DFT results

At the DFT-r2SCAN level, PtCd4 [Im-3m] (no spin) shows an atomic volume of 24.1 Å^3/atom. At the DFT-r2SCAN level, orthorhombic K2MgAu9 [Pmna, #53] shows an atomic volume of 21.5 Å^3/atom. According to DFT-HSE06, tetragonal RbMgP [P4/nmm, #129] has an atomic volume of 26.8 Å^3/atom. At the DFT-r2SCAN level, Mo2OsIr2N [P3m1] shows an atomic volume of 13.0 Å^3/atom. According to DFT-r2SCAN, tetragonal ScB2C [P4_2/mbc, #135] has an atomic volume of 9.3 Å^3/atom. Measurements on SrB4O7 (Pmn21) find a volume of 8.37 Å³/atom (diffraction). According to DFT-r2SCAN, SrB4O7 [P21212] has an atomic volume of 8.3 Å^3/atom. According to DFT-r2SCAN, Cs3HgInTeS3 [P21/c] has an atomic volume of 38.3 Å^3/atom. At the DFT-r2SCAN level, monoclinic KNaSr2Ti2Ta2N8 [Pm, #6] shows an atomic volume of 15.3 Å^3/atom. According to DFT-r2SCAN, triclinic BeGa19Nb4PO40 [P1, #1] has an atomic volume of 11.1 Å^3/atom. According to DFT-HSE06, trigonal Mg2Ni2Ta2O9 [P-3c1, #165] has an atomic volume of 10.7 Å^3/atom. At the r²SCAN+rVV10 level, In11Se16 [P3m1] (no spin) shows an atomic volume of 28.2 Å^3/atom. According to DFT-r2SCAN, monoclinic Cu4CdZnGe2O8 [P2, #3] has an atomic volume of 11.7 Å^3/atom. According to DFT-r2SCAN, hexagonal Hf3Pb2C2 [P-6m2, #187] has an atomic volume of 18.5 Å^3/atom. According to DFT-r2SCAN, monoclinic WMo35N19 [Cm, #8] has an atomic volume of 11.8 Å^3/atom. At the DFT-HSE06 level, monoclinic AgCuSiSe3 [Cc, #9] shows an atomic volume of 22.9 Å^3/atom. According to DFT-r2SCAN, tetragonal CsRu4Si2As2 [P4/mmm, #123] has an atomic volume of 19.0 Å^3/atom. According to r²SCAN+rVV10, orthorhombic GaVI2Cl [Cmcm, #63] has an atomic volume of 28.6 Å^3/atom. According to r²SCAN+D4, monoclinic GaIrTe4 [P2/m, #10] has an atomic volume of 25.3 Å^3/atom. According to DFT-r2SCAN, hexagonal Mo2Ir2N [P6_3/mmc, #194] has an atomic volume of 12.8 Å^3/atom. According to DFT-PBEsol, trigonal Sr3InGa3O6(AsO4)2 [P321, #150] has an atomic volume of 13.7 Å^3/atom. According to r²SCAN+U+rVV10, orthorhombic CoSc2HfO6 [Ibca, #73] has an atomic volume of 11.7 Å^3/atom. At the DFT-r2SCAN level, tetragonal LaCoN2 [P4/nmm, #129] shows an atomic volume of 13.0 Å^3/atom. At the r²SCAN+rVV10 level, orthorhombic BiNb2S4 [Pmc2_1, #26] shows an atomic volume of 23.3 Å^3/atom. According to DFT-r2SCAN, trigonal TaMo5HTe6Se2 [P3_1, #144] has an atomic volume of 24.2 Å^3/atom.